Computed values

## ordered Sn0.1Ge0.2Si0.7 in R3m, +1.5% (0001) biaxial strain
PET-MAD-S 1.6 (machine-learned potential) results
volume: 22.5 Å³ per atom

## ZrO2 in P42/nmc, -1.5% (001) biaxial strain
rigid-ion Morse (force field) results
remark: doubtful
energy relative to the unstrained cell: 11.98 meV/atom
mean in-plane stress, positive in tension: -11.93 GPa

## tetragonal WO3 in P4/nmm
DFT-PBE results
volume: 14.2 Å³ per atom
lab value: volume = 13.83 Å³/atom (diffraction)

## Sc7InN8 in C2/m, +1.5% uniaxial strain along [010]
DFT-PBE results
computed smallest direct gap: 0.449 eV

## Ti4CN3 in Pmmm, at 6 GPa
DFT-PBEsol results
lattice constant a: 2.968 Å
lattice constant b: 4.196 Å
lattice constant c: 11.88 Å
density: 5.511 g/cm³
mean distance to the nearest neighbour: 2.091 Å
shortest distance from C to its first shell of neighbours: 2.085 Å

## rhombohedral Al4C3, uniaxial strain ε = -1.2% along [1-100]
DFT-PBE results
lattice constant c: 25.15 Å
density: 2.950 g/cm³
mean distance to the nearest neighbour: 1.968 Å
shortest distance from C to its first shell of neighbours: 1.928 Å
longest distance from C to its first shell of neighbours: 2.186 Å
mean transverse strain: 0.269 %
lab value: unstrained Al4C3 (D71, R-3m): a = 3.33, c = 24.94 Å; unstrained Al4C3 (hexagonal, R-3m): density = 2.95 g/cm³ (298 K)

## ordered Zr0.5Ti0.5S2 in P2/c
DFT-r2SCAN results
lowest optical phonon at the zone centre (negative if imaginary): -27.21 cm⁻¹

## Zn4Te3S in Cc, P1 order with 42% unlike pairs
PW91 results
computed band gap: 0.83 eV